Formula; Symmetry; Theory; Result; measured
Sr₂MoMnO₆; P4/mmm; LDA; "density of states within about 0.2 eV of the Fermi energy 0.264 states/eV per atom; spin polarization P close to the Fermi level -1.70 %; maximum atom-resolved spin moment 2.425 μ_B"; Sr2MoMnO6 (P21/c): ordered moment 4.17 μB (for Mn, 1.8 K, neutron powder diffraction)
In₄Se₃S; P3m1; PBE+D3(BJ); theoretical E_g (direct) 0.398 eV; -